First-principles data

At the DFT-LDA level, hexagonal ScAgNiGa [P6₃mc, hexagonal] shows a density of states within about 0.2 eV of the Fermi energy of 0.567 states/eV per atom. According to PET-OMAD-S (machine-learned potential), orthorhombic Mg₃In₂Pb₃ [Immm, orthorhombic] has a G_Hill of 8.21 GPa, an isotropic Young's modulus in the Voigt–Reuss–Hill (VRH) scheme of 23.07 GPa, a Poisson's ratio from the Hill-averaged bulk and shear moduli of 0.406, a polycrystalline P-wave velocity of 2.612 km/s, a polycrystalline shear wave velocity of 1.041 km/s and a θD^el of 119.5 K. According to optB88-vdW, hexagonal Pd₂Sn₃ [P6₃/mmc, hexagonal] has a density of states within about 0.2 eV of the Fermi energy of 0.349 states/eV per atom. At the r2SCAN meta-GGA level, orthorhombic In₄GaAs₃Sb₂ [Imm2, orthorhombic] shows an atomic volume of 24 A^3/atom. At the DFT (PBEsol) level, cubic Sn₃PbTe₄ [Pm-3m, cubic] shows a formation energy of -0.3 eV per atom. According to r2SCAN meta-GGA, monoclinic CaMg₅GaSn [C2/c, monoclinic] has a mean distance between the tin site and the 9 closest atoms of 3.017 angstrom. At the SCAN level, rhombohedral MgLa₂SiO₆ [R-3, rhombohedral] (-3.6% equibiaxial strain in (0001)) (remark: doubtful) shows a harmonic average of the effective mass of holes over crystal directions of 1.740 m0. At the r2SCAN+rVV10 level, trigonal V₂Sn₂S₇Se [P3m1, trigonal] shows a density of states within about 0.4 eV of the Fermi energy of 0.356 states/eV per atom, a spin polarisation of the electronic states near the Fermi level of 86.07 % and a maximum local spin moment of 1.278 Bohr magnetons. According to DFT (PBEsol), orthorhombic Cs₂SnBrCl₃I₂ [Aem2, orthorhombic] has an average electron effective mass of 0.36 m0. At the PET-OMat-S (machine-learned potential) level, trigonal MgCd₂HgSe₄ [P3m1, trigonal] shows a lowest zone-centre optic mode frequency (negative when imaginary) of 24.70 cm⁻¹. According to r2SCAN meta-GGA, Cu2NiSn [P4/mmm] (remark: without LO-TO splitting) has a maximum zone-center phonon frequency (no LO-TO splitting) of 223 cm⁻¹. According to PBE0, monoclinic Pb₇S₅Se₂ [C2/m, monoclinic] has a calculated min. direct gap of 1.412 eV. At the HSE06 hybrid DFT level, hexagonal CaCu₃Si₂ [P6/mmm, hexagonal] shows a density of states within about 0.2 eV of the Fermi energy of 0.302 states/eV per atom. According to rVV10, rhombohedral titanium diselenide (TiSe₂) [R3m, rhombohedral] has a density of states within about 0.2 eV of the Fermi energy of 0.715 states/eV per atom and an average electron speed at the Fermi level of 1.488 10⁵ m/s. According to r2SCAN meta-GGA, cubic AuPF₆ [F-43m, cubic] has an atomic volume of 14 A^3/atom. According to HSEsol, columbite-type tin dioxide (-1.2% strain applied along the [001] axis) has a calculated min. direct gap of 3.133 eV and an optical transition energy (median) of 10.95 eV. As measured, SnO2 (Pbcn) has a band gap of 3.74 eV (film, optical transmission). At the HISS level, cubic cobalt (Co) [P4₁32, cubic] (-3.6% equibiaxial strain in (001)) shows a calculated VBM–CBM gap of 0.0 eV. Experiment gives unstrained Co (phase not stated) a band gap of 0 eV (a metal, no gap). According to rVV10, orthorhombic C₇BrF₄N [Pna2₁, orthorhombic] has an average electron effective mass of 2.84 m0. According to r2SCAN meta-GGA, rhombohedral KBa₂O₆I [R-3, rhombohedral] (+0.8% strain applied along the [11-20] axis) (remark: doubtful: the cells may differ in a second way, such as a distortion that only some of them made, so their differences needn't come from the stated change) has a harmonic average of the effective mass of holes over crystal directions of 2.383 m0, a strain energy of 0.062 meV/atom and a uniaxial stress σ (positive in tension) of 0.431 GPa. According to DFT (PBEsol), Hg2SiTe4 [P1] has a theoretical density of 6.731 g/cc, an average distance from each atom to its closest neighbor of 2.621 angstrom, a unit cell dimension a of 7.265 angstrom, a unit-cell parameter b of 7.350 angstrom and a c of 9.027 angstrom. According to r2SCAN meta-GGA, Ba2HgAs2 [Cmc21] (-2.4% biaxial strain in the (001) plane) has a strain energy of 8.164 meV/atom and an average in-plane normal stress (+ tensile, − compressive) of -1.639 GPa. According to DFT-LDA, orthorhombic titanium orthosilicate (TiSiO₄) [Cmmm, orthorhombic] has an atomic volume of 9 A^3/atom. At the r2SCAN meta-GGA level, tetragonal Co₂NiGe [P4/mmm, tetragonal] shows a formation energy of 0.0 eV per atom. At the r2SCAN meta-GGA level, In4Bi2SeS [I-4m2] shows a unit cell dimension a of 6.075 angstrom, a c of 11.83 angstrom, a theoretical density of 7.514 g/cc and an average distance from each atom to its closest neighbor of 2.838 angstrom. According to rVV10, triclinic C₁₀H₈Br₂Cl₂P₂Pt [P-1, triclinic] has an atomic volume of 14 A^3/atom. According to HSE06 hybrid DFT, tetragonal Ba₂PbGe₂O₇ [I4/mmm, tetragonal] (under 10 GPa pressure) has a calculated min. direct gap of 3.747 eV. According to MACE-MPA-0 (machine-learned potential), tetragonal Gd₂Fe₂O₃Se₂ [I4/mmm, tetragonal] has a lowest zone-centre optic mode frequency (negative when imaginary) of 39.39 cm⁻¹. According to DFT (PBEsol), NiAl4 [I4/m] (-1.2% biaxial strain in the (001) plane) has a calculated VBM–CBM gap of 0.0 eV. At the SevenNet-l3i5+D3(BJ) (machine-learned potential) level, orthorhombic Ag₅PO₄F₂ [Amm2, orthorhombic] (-1.5% strain applied along the [100] axis) shows an atomic volume of 14 A^3/atom. At the r2SCAN meta-GGA level, Lu2BiO2 [I4/mmm] shows an atomic volume of 19 A^3/atom. At the PBEsol+DMFT level, monoclinic VAu₄ [C2/m, monoclinic] (+3% (100) biaxial strain, out-of-plane dimension fixed) shows a largest screened d-shell local moment in the paramagnetic phase of 3.016 Bohr magnetons and a largest unscreened (instantaneous) d-shell local moment of 3.258 Bohr magnetons. At the BEEF-vdW level, AgZnTe2 [Aem2] shows a density of states within about 0.4 eV of the Fermi energy of 0.579 states/eV per atom.